DFT results

Task: estimate the DFT-PBEsol result for In4SiS4 (Cc).
Answer: lattice constant a 13.70 Å, lattice constant b 10.84 Å and lattice constant c 6.559 Å

Task: estimate the DFT-r2SCAN result for a Ca_Mg center (14-fold site) in Mg₃Ag₄Al (I4/mmm) (1-in-15 replacement).
Answer: lattice constant a 4.637 Å, lattice constant c 13.21 Å, mean distance from the doped site to its 14 nearest neighbours 3.136 Å and change in volume per atom 2.038 %

Task: estimate the DFT-r2SCAN result for GeSi₁₃ (R3).
Answer: lattice constant a 10.21 Å and lattice constant c 9.449 Å

Task: estimate the DFT-HSE06 result for Si substituting for P in Rb2Mg3GeP4 (C222) (1 in 16).
Answer: lattice constant a 5.991 Å, lattice constant b 14.53 Å, lattice constant c 5.999 Å, mean distance from the doped site to its 4 nearest neighbours 2.688 Å and change in volume per atom 0.813 %

Q: What does DFT-r2SCAN give for Cu₄Zn₃Al₂ (P3̄m1)?
A: The lattice constant a is 4.153 Å, the lattice constant c is 7.700 Å, the density is 7.280 g/cm³, the mean distance to the nearest neighbour is 2.515 Å and the shortest distance between two atoms is 2.496 Å.

Q: What does DFT-r2SCAN give for Sc₃CoCu₂ (P4/mmm)?
A: The lattice constant a is 3.200 Å, the lattice constant c is 9.668 Å, the density is 5.384 g/cm³, the mean distance to the nearest neighbour is 2.766 Å and the shortest distance between two atoms is 2.730 Å.

Task: estimate the DFT-r2SCAN result for P substituting for N (next to 3 Hf and 3 Sc) in Sc4Hf3TaN8 (R-3m) (1 in 16).
Answer: lattice constant a 6.409 Å, lattice constant c 15.77 Å, mean distance from the doped site to its 6 nearest neighbours 2.393 Å and change in volume per atom 3.479 %

Task: estimate the DFT-r2SCAN result for LaRuSn (C2/m).
Answer: lattice constant a 11.87 Å, lattice constant b 4.868 Å and lattice constant c 5.177 Å

Task: estimate the DFT-r2SCAN result for Si₆CGe₅ (C222).
Answer: lattice constant a 5.349 Å, lattice constant b 15.94 Å and lattice constant c 5.350 Å

Q: What does DFT-r2SCAN give for Cs substituting for Fr in Fr2MoAgBr6 (Fm-3m) (1 in 8)?
A: The lattice constant a is 10.97 Å, the mean distance from the doped site to its 12 nearest neighbours is 3.866 Å and the change in volume per atom is -0.187 %.

Task: estimate the r²SCAN+rVV10 result for 1T-SnSe₂.
Answer: lattice constant a 3.829 Å and lattice constant c 6.232 Å
When it is measured, a = 3.83 Å (CdI2-type layered, single crystal, HRTEM).

Task: estimate the DFT-HSE06 result for an As_O center (site 4 of 4) in Ba₂VO₄ (P2₁/c) (1-in-16 replacement).
Answer: lattice constant a 6.170 Å, lattice constant b 7.672 Å, lattice constant c 12.15 Å, mean distance from the doped site to its nearest neighbour 2.261 Å and change in volume per atom 6.433 %

Task: estimate the DFT-r2SCAN result for a Ni_Rh center in Ca₂Rh₃Pt (R3̄m) (1-in-12 replacement).
Answer: lattice constant a 5.285 Å, lattice constant c 13.16 Å, mean distance from the doped site to its 6 nearest neighbours 2.604 Å and change in volume per atom -0.910 %

Q: What does DFT-r2SCAN give for ScTiIrNi (F-43m)?
A: The lattice constant a is 6.235 Å, the density is 9.420 g/cm³, the mean distance to the nearest neighbour is 2.700 Å and the shortest distance between two atoms is 2.700 Å.

Q: What does DFT-r2SCAN give for a S_Te center in Ba₂GeTe₂F₂ (P4̄m2) (1-in-8 replacement)?
A: The lattice constant a is 4.456 Å, the lattice constant c is 10.08 Å, the mean distance from the doped site to its 2 nearest neighbours is 3.072 Å and the change in volume per atom is -2.685 %.

Task: estimate the DFT-r2SCAN result for TiAu2Ga (P4/mmm).
Answer: lattice constant a 3.056 Å, lattice constant c 7.242 Å, density 12.56 g/cm³, mean distance to the nearest neighbour 2.817 Å and mean distance from Au to its 12 nearest neighbours 2.898 Å

Task: estimate the DFT-r2SCAN result for TiRu₅Al₄ (P4/mmm).
Answer: lattice constant a 3.006 Å and lattice constant c 14.95 Å

Q: What does DFT-PBEsol give for CrCo₅Al₄ (P4/mmm)?
A: The lattice constant a is 2.819 Å, the lattice constant c is 14.16 Å, the density is 6.710 g/cm³, the mean distance to the nearest neighbour is 2.437 Å and the shortest distance between two atoms is 2.413 Å.

Task: estimate the DFT-r2SCAN result for a Pd_Ru center in Zr₃RuRh₂ (P4/mmm) (1-in-4 replacement).
Answer: lattice constant a 3.267 Å, lattice constant c 9.921 Å, mean distance from the doped site to its 8 nearest neighbours 2.846 Å and change in volume per atom 0.654 %

Task: estimate the DFT-r2SCAN result for RbPbAs (P6₃mc).
Answer: lattice constant a 4.347 Å and lattice constant c 13.06 Å

Task: estimate the DFT-r2SCAN result for Y₃Ir₂Pd (Cmmm).
Answer: lattice constant a 4.907 Å, lattice constant b 14.71 Å and lattice constant c 3.385 Å

Task: estimate the DFT-r2SCAN result for a Ge_Zn center in chalcopyrite ZnSiAs₂ (6.25% Ge-doped).
Answer: lattice constant a 5.632 Å, lattice constant c 10.92 Å, mean distance from the doped site to its 4 nearest neighbours 2.625 Å and change in volume per atom 0.909 %

Q: What does DFT-r2SCAN give for Ir₄Rh₃ (I4/mmm)?
A: The lattice constant a is 2.710 Å, the lattice constant c is 26.84 Å, the density is 18.16 g/cm³, the mean distance to the nearest neighbour is 2.701 Å and the shortest distance between two atoms is 2.696 Å.

Q: What does DFT-r2SCAN give for a Bi_Ca center in Sr₃CaF₈ (I4/mmm) (1-in-4 replacement)?
A: The lattice constant a is 5.720 Å, the lattice constant c is 11.56 Å, the mean distance from the doped site to its 8 nearest neighbours is 2.553 Å and the change in volume per atom is 1.857 %.

Q: What does DFT-r2SCAN give for Ru₇CuAl₆ (P4/mmm)?
A: The lattice constant a is 2.976 Å and the lattice constant c is 20.83 Å.

Task: estimate the DFT-r2SCAN result for Mg₅Rh₂Pt (Pbam).
Answer: lattice constant a 5.507 Å, lattice constant b 10.78 Å and lattice constant c 4.367 Å

Q: What does DFT-HSE06 give for a P_O center (4-fold site) in orthorhombic LaInO₃ (1-in-24 replacement)?
A: The lattice constant a is 5.942 Å, the lattice constant b is 8.447 Å, the lattice constant c is 5.770 Å, the mean distance from the doped site to its 4 nearest neighbours is 2.637 Å and the change in volume per atom is 3.462 %.

Q: What does DFT-r2SCAN give for Y₂PtAl (P4/mmm)?
A: The lattice constant a is 3.578 Å, the lattice constant c is 6.963 Å, the density is 7.449 g/cm³, the mean distance to the nearest neighbour is 3.044 Å and the shortest distance between two atoms is 3.016 Å.

Q: What does DFT-r2SCAN give for Pd3Pb2Se2 (R-3m)?
A: The lattice constant a is 6.000 Å and the lattice constant c is 14.63 Å.
Experimentally, it has a = 5.893, c = 14.621 Å (diffraction).

Q: What does DFT-PBEsol give for a Ga_S center in orthorhombic InS (Pnnm) (1-in-16 replacement)?
A: The lattice constant a is 3.927 Å, the lattice constant b is 11.44 Å, the lattice constant c is 3.922 Å, the mean distance from the doped site to its 3 nearest neighbours is 2.728 Å and the change in volume per atom is -4.498 %.

Task: estimate the DFT-r2SCAN result for Sn4GeSi3 (Amm2).
Answer: lattice constant a 4.279 Å, lattice constant b 8.497 Å and lattice constant c 12.10 Å

Task: estimate the DFT-PBEsol result for a Nb_Cr center in CrMn₂Ni (Fm3̄m) (1-in-8 replacement) (remark: doubtful).
Answer: lattice constant a 5.679 Å, mean distance from the doped site to its 8 nearest neighbours 2.516 Å and change in volume per atom 1.883 %